First-principles data

DFT-PBEsol gives hexagonal intermetallic Mn2Al (space group P-62m) a formation energy of 0.0 eV atom⁻¹. MACE-MPA-0 (machine-learned potential) gives tetragonal Cd4HgO5 (cadmium mercury oxide) (space group I4/m) a formation energy of -1.0 eV atom⁻¹. DFT-PBEsol predicts that hexagonal intermetallic MoCo3 (space group P-6m2) has a formation energy of 0.2 eV atom⁻¹. When MoCo3 (P63/mmc) is measured, the formation enthalpy is -0.05493 eV/atom (298 K, solid-electrolyte emf data). DFT (r2SCAN) predicts that cubic intermetallic LaPd2 (space group Fd-3m) (remark: doubtful: two programs disagree under PBEsol) has a formation energy of -0.8 eV atom⁻¹. SCAN gives rhombohedral Hf2PtTe6 (hafnium platinum telluride) (space group R-3) (remark: doubtful: it includes the strain energy of another functional's geometry) a formation energy of -0.7 eV atom⁻¹. DFT (r2SCAN) predicts that trigonal Hf2S7SeZr2 (space group P3m1) (remark: doubtful: it includes the strain energy of another functional's geometry) has a formation energy of -1.8 eV atom⁻¹. SevenNet-l3i5 (machine-learned potential) predicts that PInO3 (space group Pnma) has a formation energy of -1.6 eV atom⁻¹. vdW-DF-cx gives trigonal intermetallic Ag8Li (space group P-3m1) (remark: doubtful: it includes the strain energy of another functional's geometry) a formation energy of 0.0 eV atom⁻¹. DFT (r2SCAN) predicts that In5AlP3Sb3 (space group Amm2) has a formation energy of 0.0 eV atom⁻¹. DFT-PBEsol gives tetragonal intermetallic ErTi2Ga4 (space group I4/mmm) (remark: doubtful: the run may have ended in a false, metastable or unconverged electronic or spin state) a formation energy of -0.5 eV atom⁻¹. DFT (r2SCAN) gives hexagonal CaINSr (space group P6_3mc) a formation energy of -1.4 eV atom⁻¹. RPA@r2SCAN gives tetragonal ZnNiN (zinc nickel nitride) (space group P4/mmm) (remark: doubtful: it includes the strain energy of another functional's geometry) a formation energy of 0.2 eV atom⁻¹. r2SCAN+rVV10+SOC gives rhombohedral CsAgF6 (cesium silver fluoride) (space group R-3) a formation energy of -1.6 eV atom⁻¹. hybrid DFT (HSE06) predicts that trigonal Cs2CeI6 (cesium cerium iodide) (space group P-3m1) (remark: doubtful: it includes the strain energy of another functional's geometry) has a formation energy of -1.6 eV atom⁻¹. DFT-PBEsol predicts that tetragonal S3SeSn2Sr2 (space group I4/mmm) has a formation energy of -1.3 eV atom⁻¹. LAK predicts that GeSi6C6Sn (space group R3m) (remark: doubtful: it includes the strain energy of another functional's geometry) has a formation energy of 0.2 eV atom⁻¹.